Simulation summary

* rutile MnF2 in P42/mnm: GGA-PBEsol maximum local spin moment 4.517 μB [measured: ordered moment = 5 μB (rutile, for Mn)]
* monoclinic GeSi5N8 in Pm, no. 6, neutral nitrogen interstitial, 28-atom cell: HSE06@PBE (remark: doubtful) calculated maximum gap around the Fermi energy 2.719 eV
* ZrAgZnC2 in I-4m2, (100) surface, 8.1 Å film: r2SCAN+D3(BJ)-ATM D(E) averaged from about 0.2 eV below to about 0.2 eV above EF 0.278 states/eV per atom
* Ga2PSb in P3m1: GGA-PBE D(E) averaged from about 0.4 eV below to about 0.4 eV above EF 0.079 states/eV per atom
* trigonal SnGe2SeTe2 in P3m1, no. 156: LAK average electron effective mass 0.22 mₑ
* (001) orthorhombic Pb3SSe2 surface in Immm, no. 71, 19.2 Å film: HSE calculated minimum direct band gap 0.779 eV
* NiCoSi4 in R-3m, neutral Ni-on-Co antisite, 24-atom cell, from the pure elements: MACE-MPA-0 (machine-learned potential) defect formation energy 0.44 eV
* Nb3Ti5Si8 in Cmmm, neutral Nb vacancy (next to 2 Nb, 8 Si and 2 Ti), 32-atom cell: GGA-PBE D(E) averaged from about 0.4 eV below to about 0.4 eV above EF 0.672 states/eV per atom
* CaNiZnP2 in I-4m2, (100) surface, 7.7 Å film: r²SCAN surface energy γ 0.87 J m⁻²
* monoclinic CdSnO3 (cadmium metastannate) in C2/m, no. 12: GGA-PBE (remark: without LO-TO splitting) highest-frequency Γ mode without LO–TO splitting 626 1/cm
* Al, (11-20) film, about 10 Å thick, with W for the outermost Al: GGA-PBE average nearest-neighbor distance ⟨dNN⟩ 2.613 Å, z_max − z_min of the atomic positions 7.936 Å, nearest-neighbour distance from a substitution site to the rest of the slab 2.571 Å
* (10-10) wurtzite zinc telluride surface, 14.8 Å film: HSE06@PBE electron affinity (EA) 3.12 eV [measured: ZnTe (zincblende, F-43m): electron affinity = 3.53 eV]
* TaVNb2S8, sheet: GGA-PBE work function φ 5.45 eV
* tetragonal BaIn4 in I4/mmm, no. 139: GGA-PBEsol atomic volume 29.4 Å3/atom
* α-gallium(III) arsenate: SevenNet-0+D3(BJ) (machine-learned potential) ΔEf -1.54 eV atom⁻¹ [measured: formation enthalpy = -240.6 kcal/mol, or -1.739 eV/atom (298 K)]
* tetragonal LiPd2Tl in I4/mmm, no. 139, cadmium replacing thallium, 1 in 8: LAK D(E) averaged from about 0.4 eV below to about 0.4 eV above EF 0.259 states/eV per atom
* (100) θ-triiron carbide surface, 5.0 Å film: GGA-PBE calculated energy gap 0.00 eV [measured: bulk Fe3C (Pnma): band gap = 0 eV (a metal, no gap)]
* CaBe2Ge2-type LaNi2As2: AM05 D(E) averaged from about 0.4 eV below to about 0.4 eV above EF 0.465 states/eV per atom
* Cu2AlInSn2O8 in C2/m: GGA-PBEsol avg. distance from In to its 6 NNs 2.180 Å, avg. distance from Al to its 6 NNs 1.962 Å
* defect chalcopyrite mercury gallium sulfide, silicon replacing gallium (site 1 of 2), under +1% of biaxial strain in the (001) plane, 25% Si: r²SCAN calculated maximum gap around the Fermi energy 2.179 eV, calculated energy gap between occupied and unoccupied states 0.000 eV [measured: undoped HgGa2S4 (I-4): band gap = 2.84 eV]
* rhombohedral GeBiSbTe4 in R3m, no. 160, two-dimensional (2D) nanosheet, 1 layer: optB88-vdW (remark: doubtful: it includes the strain energy of another functional's geometry) ΔEf -0.08 eV atom⁻¹
* chalcopyrite copper aluminum selenide: r²SCAN atomic volume 21.6 Å3/atom [measured: volume = 21.54 Å³/atom (diffraction)]
* Ni3N in P6322, (11-20) surface, 11.5 Å film: GGA-PBEsol (remark: doubtful: it includes the strain energy of another functional's geometry) surface energy γ 2.38 J m⁻²
* hexagonal TaNbN2 in P-6m2, no. 187, vanadium replacing tantalum, 25% V: TPSS D(E) averaged from about 0.4 eV below to about 0.4 eV above EF 0.208 states/eV per atom
* (10-10) trigonal MnNiTe2 surface in P-3m1, no. 164, 3.5 Å film: MACE-MPA-0 (machine-learned potential) surface energy γ 0.34 J m⁻²
* (11-20) trigonal Ga3As2Sb surface in P3m1, no. 156, 8.2 Å film: HSE electron affinity (EA) 3.75 eV
* (001) C54 titanium digermanide surface, 4.4 Å film: r²SCAN (remark: doubtful: it includes the strain energy of another functional's geometry) surface energy γ 1.40 J m⁻²
* Ga3N2P in P63mc: DFT-LDA D(E) averaged from about 0.4 eV below to about 0.4 eV above EF 0.064 states/eV per atom
* rhombohedral WMoS4 in R3m, no. 160, neutral tungsten vacancy, 24-atom cell: GGA-PBE total spin moment ms of the cell 0.000 μB, maximum local spin moment 0.000 μB
* (11-20) trigonal Fe3Co2Ni surface in P-3m1, no. 164, 4.0 Å film: GGA-PBE D(E) averaged from about 0.2 eV below to about 0.2 eV above EF 0.769 states/eV per atom, degree of spin polarisation around EF -57.61 %, maximum local spin moment 2.909 μB
* hexagonal Pd2Ge in P-62m, no. 189: AM05 D(E) averaged from about 0.4 eV below to about 0.4 eV above EF 0.231 states/eV per atom
* hcp gold in P6_3/mmc, no. 194, cadmium on a lattice site, 1 in 36: PET-OMat-S (machine-learned potential) substitution energy -0.65 eV